Calculated properties

formula & space group & case & theory & remark & result & measured \\
\hline
Ta2MoPt & P4/mmm & - & PBEsol & without LO-TO splitting & ω$_{max}$(Γ) 233 1/cm & - \\
La1 Sb1 & P4/mmm, tetragonal & - & PBEsol & - & V/N 29.7 Å³ per atom & La1 Sb1 (Fm-3m): volume = 34.35 Å³/atom (diffraction) \\
Au2NiSn & P4/mmm & - & PBEsol & - & lowest zone-centre optic mode frequency (negative when imaginary) 23.58 1/cm & - \\
Ir1 Ti1 Zr1 & Imma, orthorhombic & biaxially strained by -0.5% in the (001) plane & PET-MAD-S 1.6 (machine-learned potential) & - & E(ε) − E(0) 0.498 meV per atom; average in-plane normal stress (+ tensile, − compressive) -0.873 GPa & - \\
Ni2AuSn4 & R-3m & at 8 GPa & r2SCAN & - & ΔV/V$_{0}$ -6.425 % & - \\
Ag1 Cu2 Ni3 & P$\bar{3}$m1, trigonal & constrained to the CoNi$_{3}$Cu$_{2}$ lattice & PBEsol & - & second-order elastic constant C$_{13}$ 183.7 GPa; second-order elastic constant C$_{33}$ 469.2 GPa; second-order elastic constant C$_{44}$ 74.33 GPa; maximum site-projected spin moment 0.169 μ_B; isotropic Poisson ratio (VRH) 0.350; v$_{L}$ (polycrystal) 6.197 km/s & - \\
Al3 Ca2 Mg1 Ni4 & P$\bar{4}$m2, tetragonal & - & PBEsol & - & calculated E$_{g}$ 0.00 eV & - \\
C1 N3 Ti2 Zr2 & R3m, rhombohedral & -1.2% uniaxial strain parallel to [0001] & revTPSS & - & D(E) averaged from about 0.2 eV below to about 0.2 eV above E$_{F}$ 0.348 states/eV per atom & - \\
Al1 Ga1 S2 Se1 & Cm, monoclinic & - & LDA & doubtful & conduction-band effective mass 0.21 m_0 & - \\
Pb3 S1 Se3 Zn1 & Amm2, orthorhombic & - & HSE06 & - & calculated E$_{g}$ 1.01 eV & - \\
ScKS2O8 & C2/m & - & r2SCAN & - & V/N 14.7 Å³ per atom & - \\
Al2 Ca3 P4 & C2/c, monoclinic & - & HSE06 & - & calculated E$_{g}$ (direct) 1.938 eV & - \\
Al5 B2 In1 N8 & P3m1, trigonal & - & HSE06 & - & formation energy from the elements -0.95 eV/atom & - \\
Sc9Pd11 & I4/m & at 4 GPa & PBEsol & - & V/N 16.6 Å³ per atom & - \\
Mg2 Pb3 S3 Se2 & Imm2, orthorhombic & at p = 6 GPa & PBEsol & - & calculated E$_{g}$ (direct) 0.481 eV & - \\
NaBa2Sr2B3N6 & Fmmm & - & PBEsol & - & lowest zone-centre optic mode frequency (negative when imaginary) 53.46 1/cm; relative permittivity ε$_{r}$ (electronic contribution, averaged over directions) 4.378; isotropically averaged refractive index n(λ → ∞) 2.092 & - \\
Gd1 Mn5 P3 & Cmcm, orthorhombic & - & PBE+U & - & V/N 13.6 Å³ per atom & - \\
Fe1 I1 S2 & C2/m, monoclinic & - & HSE06 & - & calculated E$_{g}$ 0.00 eV & - \\
As2 Mg1 & Cmce, orthorhombic & constrained to the MgP$_{2}$ lattice & PBEsol & - & shear modulus (VRH average) 40.91 GPa; Young's modulus (Voigt–Reuss–Hill average) 108.8 GPa; isotropic Poisson ratio (VRH) 0.330; v$_{L}$ (polycrystal) 5.552 km/s; transverse elastic wave velocity in the polycrystal 2.796 km/s; Debye temperature (elastic) 353.4 K & - \\
TaNb2Si2 & P4/mbm & +0.8% biaxial strain in the (110) plane & MACE-MPA-0 (machine-learned potential) & - & V/N 15.8 Å³ per atom & - \\
Co7 Pd1 & P$\bar{6}$m2, hexagonal & biaxially strained by +1% in the (10$\bar{1}$0) plane & LDA & - & D(E) averaged from about 0.2 eV below to about 0.2 eV above E$_{F}$ 0.880 states/eV per atom; spin polarisation of the electronic states near the Fermi level -62.80 %; maximum site-projected spin moment 1.623 μ_B & - \\
Br1 Ge1 P1 & P6$_{3}$mc, hexagonal & at p = 2 GPa & rev-vdW-DF2 & without LO-TO splitting & ω$_{max}$(Γ) 342 1/cm & - \\
In1 K2 Sb2 Tl1 & Cm, monoclinic & - & PBEsol & without LO-TO splitting & ω$_{max}$(Γ) 150 1/cm & - \\
Ba2 Cu1 Li1 P2 & P$\bar{6}$m2, hexagonal & - & PBEsol & - & V/N 23.6 Å³ per atom & - \\
LiSr2AgP2 & P-6m2 & on the lattice of LiBa2AgP2 & LC-ωPBE & - & calculated E$_{g}$ 5.31 eV & - \\
Ag1 Ca2 Ge2 & C2/m, monoclinic & - & MACE-MPA-0 (machine-learned potential) & - & V/N 23.4 Å³ per atom & - \\
RaMnSO6 & P312 & at 6 GPa & r2SCAN & - & magnetic moment per atom 0.33 μ_B/atom & - \\
In5N4P & R3m & - & PBEsol & - & D(E) averaged from about 0.2 eV below to about 0.2 eV above E$_{F}$ 0.062 states/eV per atom & - \\
In3AlN2As2 & Pmm2 & - & r2SCAN & - & formation energy from the elements -0.19 eV/atom & - \\
Cr1 Nb1 Pt6 & P$\bar{6}$m2, hexagonal & - & MACE-MPA-0 (machine-learned potential) & - & second-order elastic constant C$_{44}$ 60.40 GPa; isotropic Poisson ratio (VRH) 0.341; v$_{L}$ (polycrystal) 4.429 km/s; transverse elastic wave velocity in the polycrystal 2.177 km/s; Debye temperature (elastic) 291.7 K & - \\
Al1 As2 B5 N4 & R3, rhombohedral & - & LDA & - & conduction-band effective mass 0.92 m_0 & - \\
In3 S4 & C2/m, monoclinic & - & PBEsol & - & D(E) averaged from about 0.2 eV below to about 0.2 eV above E$_{F}$ 0.176 states/eV per atom & - \\